* SrCuCrS3 [P21/m]: LC-ωPBE calculated largest gap near EF 5.981 eV, calculated ε(lowest unoccupied) − ε(highest occupied) 5.981 eV, max. atomic spin moment ms 2.975 μ_B
* CsCl-type RuV, antimony on the ruthenium site, 1-in-16 replacement: PBEsol substitution energy E_sub 1.38 eV
* AuLaO3 [No. 11], magnesium on the gold site, 1-in-6 replacement: HSE06 calculated largest gap near EF 2.840 eV, calculated ε(lowest unoccupied) − ε(highest occupied) 0.059 eV, total spin magnetic moment of the cell 1 μ_B, max. atomic spin moment ms 0.268 μ_B
* Sn2Pb3S3Se2 [No. 8], arsenic on the selenium site (next to 6 Pb), 1-in-6 replacement: TASK (remark: doubtful: the cells may differ in a second way, such as a distortion that only some of them made, so their differences needn't come from the stated change) calculated largest gap near EF 0.995 eV, calculated ε(lowest unoccupied) − ε(highest occupied) 0.000 eV
* Hf2SSe3, neutral Hf vacancy (site 3 of 3) in a sheet, 36-atom cell: HSE12 calculated largest gap near EF 0.775 eV, total spin magnetic moment of the cell 4 μ_B, max. atomic spin moment ms 0.487 μ_B
* RuAgKCl6 [No. 149]: PBEsol E_form -0.88 eV atom⁻¹
* In2Ga4Te5Se, neutral Te vacancy (site 5 of 5) in a sheet, 36-atom cell: HSE06 (remark: doubtful) ionization potential (IP) 5.53 eV
* Sn3Yb5 [No. 140]: v2-sregTM electronic density of states near the Fermi level (within about 0.4 eV) 0.610 states/eV per atom
* AuAg4In [C2/m], (100) surface, 13.0 Å film: PBEsol electron work function 4.31 eV
* C15 TiCo2 [Fd-3m]: MS0 electronic density of states near the Fermi level (within about 0.4 eV) 1.256 states/eV per atom
* SnCdNaKS4 [No. 5]: MS2 median of the energy distribution of optical transitions 6.257 eV
* Cu3K2Ge5O14 [No. 2], lead on the germanium site (site 3 of 3), 1-in-5 replacement: HSE06 (remark: doubtful: it includes the strain energy of another functional's geometry) substitution energy E_sub 3.88 eV
* hexagonal lanthana [No. 164], silicon on the oxygen site (6-fold site), doped with 11.1% silicon: r²SCAN total spin magnetic moment of the cell 2 μ_B
* VW3S4Se4 [No. 8], neutral tungsten vacancy (site 1 of 3), 24-atom supercell, referenced to the pure elements: rev-vdW-DF2 (remark: doubtful: it includes the strain energy of another functional's geometry) defect formation enthalpy ΔHf 4.91 eV
* PtCo2Fe [No. 119], (100) face, film thickness 3.6 Å: r²SCAN mean nearest-neighbour distance 2.480 Å, film thickness (nucleus to nucleus) 1.948 Å, shortest interatomic distance 2.465 Å
* VTi3O8 [No. 71], (001) face, film thickness 9.7 Å: PBEsol γ_surf 0.55 J/m^2
* Sn3PS4F3 [No. 146]: DD-PBE0 calculated largest gap near EF 3.036 eV, calculated ε(lowest unoccupied) − ε(highest occupied) 3.036 eV
* Ga4Nb2Ti [No. 139]: mBEEF electronic density of states near the Fermi level (within about 0.4 eV) 0.395 states/eV per atom
* La2BiTe [R-3m]: r²SCAN+SOC electronic density of states near the Fermi level (within about 0.4 eV) 0.478 states/eV per atom
* Sc2PdGa3 [P63/mmc]: r²SCAN average volume per atom 17.0 Å^3/atom
* PbNiF6 [No. 148], tin on the lead site, 1-in-4 replacement: PBEsol+DMFT highest long-lived on-site d-electron moment in the paramagnetic (PM) phase 1.914 μ_B, instantaneous d-shell moment (maximum over sites) 1.937 μ_B
* RuMoNbC [No. 187], (11-20) face, film thickness 6.0 Å: HSE06 calculated energy gap 0.00 eV
* IrCo3Ta4Ge4 [No. 160]: MACE-MPA-0 (machine-learned potential) K0 151 GPa
* AgZnBi [C2/m], Cu substituting for Zn, 1 in 8: r²SCAN electronic density of states near the Fermi level (within about 0.4 eV) 0.255 states/eV per atom
* Zn4BeS5 [No. 119], (100) face, film thickness 7.4 Å: PBEsol ionization potential (IP) 6.04 eV
* Li4NaNBr2 [No. 166]: r²SCAN+D3(BJ)-ATM calculated Eg^dir 2.124 eV
* InPd4Pt2 [No. 12]: PET-MAD-S 1.6 (machine-learned potential) lowest optical phonon frequency at Γ (imaginary shown as negative) 86.42 cm-1
* Sn2AuLa5 [No. 55]: HSE06 electronic density of states near the Fermi level (within about 0.4 eV) 0.679 states/eV per atom, polycrystalline shear modulus in the Voigt-Reuss-Hill approximation 26.37 GPa, Hill Young's modulus EH 66.97 GPa, Poisson's ratio (Hill) 0.270
* AgNi2Te3 [No. 164], neutral native nickel interstitial, 36-atom supercell, referenced to the pure elements: TM (remark: doubtful: it includes the strain energy of another functional's geometry) defect formation enthalpy ΔHf -0.02 eV
* Cs2BrClF2 [No. 107], neutral chlorine-on-bromine antisite defect, cell size N_atoms = 30: r²SCAN mean outward displacement of first-shell atoms from the defect site 0.105 Å, maximum host-atom displacement Δr_max 0.256 Å
* InNiRuZr [No. 216], scandium on the zirconium site, 1-in-8 replacement: HSE06 substitution energy E_sub -0.23 eV
* zinc-blende gallium arsenide [No. 216], tantalum on the gallium site, 1-in-16 replacement: HSE06 (remark: doubtful) calculated largest gap near EF 0.878 eV; vs experiment: undoped GaAs (zincblende, F-43m): band gap 1.42 eV (297 K, earlier measurement quoted from literature)